Computed values

We ran DFT (PBEsol) on Li2PdF3Br (space group Amm2) and found that its density of states within about 0.2 eV of the Fermi energy is 0.431 states/eV per atom.

We ran hybrid DFT (HSE06) on ScZn2SbSO5 (space group P1) and found that its theoretical minimum vertical band gap is 2.998 eV.

When ordered W0.5Mo0.5Rh (space group P4/mmm) is calculated with hybrid DFT (HSE06), the c13 is 200.9 GPa, the c33 is 545.2 GPa, the c44 is 204.0 GPa, the VRH Poisson's ratio is 0.268, the speed of sound (longitudinal, polycrystalline) is 6.264 km/s and the polycrystalline transverse sound velocity is 3.529 km/s.

When V2O (space group P-3m1) is calculated with hybrid DFT (HSE06), the density of states within about 0.2 eV of the Fermi energy is 0.408 states/eV per atom and the average band velocity magnitude at EF is 3.704 10⁵ m/s.

We ran DFT (r2SCAN) on ordered SnSe0.5Te0.5 (space group R-3m) and found that its length of lattice vector a is 4.384 angstrom, its c is 42.80 angstrom, its mass density is 6.209 g cm⁻³ and its average nearest-neighbor distance is 3.079 angstrom.

We ran DFT (r2SCAN) on NiCuAl (space group Imma) and found that its density of states within about 0.2 eV of the Fermi energy is 0.477 states/eV per atom.

We ran hybrid DFT (HSE06) on α-Al4SiC4 ((0001)-plane biaxial strain: +1.5%) and found that its mean atomic volume is 11.4 Å3/atom. As measured, unstrained Al4SiC4 (P63mc) has a volume of 11.20 Å³/atom (298 K, diffraction).

We ran rVV10 on HfSnPtSe6 (space group R3) (+1.2% biaxial strain in the (0001) plane) (remark: without LO-TO splitting) and found that its maximum zone-center phonon frequency (no LO-TO splitting) is 203 1/cm.

We ran HSE06+D3 on H2HgNCl (space group Pmma) (-0.5% strain applied along the [010] axis) and found that its longest Hg bond length in the first coordination shell is 2.086 angstrom.

We ran mBJ on BeHgGeS4 (space group I-4) and found that its theoretical E_gap is 2.52 eV.

When MoVCu2Ge4 (space group P4mm) is calculated with HSE12, the theoretical E_gap is 0.00 eV.

We ran LDA (VWN) on CuInSn (space group P63mc) and found that its density of states within about 0.2 eV of the Fermi energy is 0.442 states/eV per atom.